## cubic potassium zinc fluoride
PBEsol results
volume: 13.4 Å³ per atom
experimental value: volume 13.29 Å³/atom (diffraction)

## Pt2Al3 (space group P-3m1, trigonal)
PBE results
volume: 16.5 Å³ per atom

## tetragonal strontium hafnate, [100] axis strained uniaxially by +0.75%
PET-OMat-S (machine-learned potential) results
volume: 13.9 Å³ per atom

## CoAl (space group R-3m)
PBEsol results
volume: 11.9 Å³ per atom

## ordered Mg0.5Cd0.5S (space group R-3m, rhombohedral), [11-20] axis strained uniaxially by -1.6%
PBE+D4 results
volume: 18.6 Å³ per atom

## HgZnSeTe (space group R3m, rhombohedral), +2.4% isotropic strain within the (0001) plane
PBE results
volume: 30.9 Å³ per atom

## BaIn2 (space group P4/nmm, tetragonal), [110] axis strained uniaxially by -4.5%
RPBE results
volume: 36.0 Å³ per atom

## RuPt (space group R-3m, rhombohedral), +1% isotropic strain within the (0001) plane
r²SCAN results
volume: 14.6 Å³ per atom

## MgGaAlO4 (space group Imma, orthorhombic), +1% isotropic strain within the (001) plane
PBE results
volume: 10.3 Å³ per atom

## NbWCr2N2 (space group P4mm)
PET-OMat-S (machine-learned potential) results
volume: 11.0 Å³ per atom

## rock-salt lutetium bismuthide
r²SCAN results
volume: 29.8 Å³ per atom

## ordered GeSe0.8Te0.2 (space group C2/m, monoclinic), under 2 GPa
LDA results
volume: 21.8 Å³ per atom

## NiAgCu2 (space group P21/m, monoclinic)
PET-MAD-S 1.6 (machine-learned potential) results
volume: 12.8 Å³ per atom

## ordered Ta0.2Nb0.8N (space group Cm, monoclinic), -3% isotropic strain within the (001) plane
PET-MAD-S 1.6 (machine-learned potential) results
volume: 10.4 Å³ per atom

## HfTi2ZrSi4 (space group Pmmm, orthorhombic)
r²SCAN results
volume: 16.1 Å³ per atom

## ScAs (space group P63/mmc), started as NiAs type
r²SCAN results
volume: 21.2 Å³ per atom
experimental value: ScAs (Fm-3m): volume 20.39 Å³/atom (diffraction)

## lanthanum tantalate (space group P-4m2, tetragonal)
r²SCAN results
volume: 12.6 Å³ per atom
experimental value: LaTaO4 (Cmc21): volume 13.70 Å³/atom (diffraction)

## Mn4Pd2AlBi (space group Cm, monoclinic)
revPBE results
remark: not the ground state
volume: 16.9 Å³ per atom

## Sn2CGe (space group P3m1, trigonal)
PBEsol results
volume: 21.7 Å³ per atom

## W3Re (space group R-3m)
r²SCAN results
volume: 15.5 Å³ per atom

## ordered Ge0.125Si0.875 (space group R3m, rhombohedral), -3% isotropic strain within the (0001) plane
Tersoff (force field) results
volume: 19.5 Å³ per atom

## kappa-alumina
PBEsol results
volume: 9.0 Å³ per atom
experimental value: volume 8.97 Å³/atom (diffraction)

## NiAs-type nickel(II) telluride (space group P63/mmc, hexagonal)
r²SCAN results
volume: 18.3 Å³ per atom
experimental value: volume 18.15 Å³/atom (diffraction)

## TaMoN2 (space group P-6m2, hexagonal)
PBEsol results
volume: 10.2 Å³ per atom